First-principles data

According to hybrid DFT (HSE06), VCo3Te4 in No. 215 (remark: without LO-TO splitting) has a maximum zone-center phonon frequency (no LO-TO splitting) of 297 cm-1.
At the rVV10 level, In4SSeTe4 in No. 6 shows a density of states N(E) averaged over approximately EF ± 0.2 eV of 0.234 states/eV per atom.
According to DFT (r2SCAN), V2PdC in No. 160 has a lowest optical phonon frequency at Γ (imaginary shown as negative) of 107.9 cm-1.
At the hybrid DFT (HSE06) level, BeCu2BrCl3 in No. 8 (remark: doubtful: it includes the strain energy of another functional's geometry) shows a ΔE_mix vs. I-42m BeCu2Cl4 and I-42m BeCu2Br4 of 2.007 meV per atom.
According to SevenNet-l3i5+D3(BJ) (machine-learned potential), AuAsS2 in No. 6 (remark: doubtful: it relaxed to a cell whose proportions differ from the given one's by over 8%) has a bulk modulus K of 23 GPa.
At the DFT (r2SCAN) level, AuZnGe in F-43m shows a resistivity ρ at 300 K of 14.1 uOhm cm.
At the r²SCAN+SOC level, AgIr7 in No. 123 shows a formation energy from the elements of 0.11 eV/atom.
At the SevenNet-l3i5 (machine-learned potential) level, Au2AgAl in P4/mmm (remark: doubtful: it relaxed to a cell whose proportions differ from the given one's by over 8%) shows a C11 of 121.1 GPa, a C12 of 121.0 GPa, a C13 of 122.6 GPa, a C33 of 158.0 GPa and a C44 of 16.36 GPa.
At the PET-OMat-S+D3(BJ) (machine-learned potential) level, KBaAs in F-43m (remark: without LO-TO splitting) shows a maximum zone-center phonon frequency (no LO-TO splitting) of 130 cm-1.
At the hybrid DFT (HSE06) level, InAl2AsSb2 in P3m1 shows a calculated energy band gap of 0.42 eV.
According to optB88-vdW, BeAg2SnS4 in No. 82 has a volume per atom of 21.5 Å³ per atom.
According to DFT (PBEsol), ZrAu3 in No. 139 has a volume per atom of 17.9 Å³ per atom.
At the DFT (r2SCAN) level, Ga6P2As3Sb in No. 25 (constrained to the In6P2As3Sb lattice) shows an average nearest-neighbor distance of 2.600 Å and a mean distance between the gallium site and the 4 closest atoms of 2.650 Å.
At the DFT (PBEsol) level, Ca3PBr3 in Pm-3m shows a lowest optical phonon frequency at Γ (imaginary shown as negative) of 37.73 cm-1, a one-third of the trace of the high-frequency dielectric tensor of 5.191, a mean long-wavelength refractive index of 2.278 and a ne − no of 0.000.
According to r²SCAN+D3(BJ), Hf6W3Pd2Au in Cmmm has a formation energy from the elements of -0.33 eV/atom.
According to PBEsol+SOC, Co4Rh in I4/m (+1% biaxial strain in the (001) plane) has a density of states N(E) averaged over approximately EF ± 0.2 eV of 1.276 states/eV per atom, a maximum atom-resolved spin moment of 1.748 Bohr magnetons and a largest magnitude of the atomic orbital moment μL of 0.080 Bohr magnetons.
At the DD-r²SCANH level, ZnV2O6 in No. 38 ((001) biaxial strain, ε = +2%) shows a calculated direct band gap of 4.667 eV. As measured, unstrained ZnV2O6 (C2/m) has a smallest direct gap of 2.6 eV (powder, diffuse reflectance).
According to DFT (PBEsol), BaCaSnSb2 in Cmc21 (on the lattice of BaCaZnSb2) has a calculated energy band gap of 0.00 eV.
At the DFT (PBEsol) level, MgCN2 in P63/mmc (+2.25% shear strain between [1-100] and [11-20]) (remark: without LO-TO splitting) shows a maximum zone-center phonon frequency (no LO-TO splitting) of 2281 cm-1.
According to DFT (PBEsol), In2STeSe in Cc (remark: doubtful) has a harmonic mean of the directional hole effective masses of 0.354 mₑ.
According to vdW-DF2, hcp Al in No. 194 (uniaxially strained by +1.6% along [0001]) has a volume per atom of 17.7 Å³ per atom. In experiments on unstrained Al (Fm-3m), the volume is 16.41 Å³/atom (diffraction).
At the DFT-LDA level, SnInAsSe in No. 156 (remark: doubtful: the gap is so narrow that the bands may be inverted) shows a harmonic mean of the directional hole effective masses of 0.166 mₑ.
According to DFT (r2SCAN), Ti2Mn2Ru in R-3m (remark: doubtful) has a density of states N(E) averaged over approximately EF ± 0.2 eV of 0.857 states/eV per atom, a DOS spin polarization near EF of -31.80 % and a maximum atom-resolved spin moment of 3.557 Bohr magnetons.
At the DFT (PBEsol) level, MgAgSeSO6 in Cm (remark: doubtful: the cell and its end members may not have kept one structure) shows a ΔE_mix vs. C2/m MgAgSe2O6 and C2/m MgAgS2O6 of 33.88 meV per atom.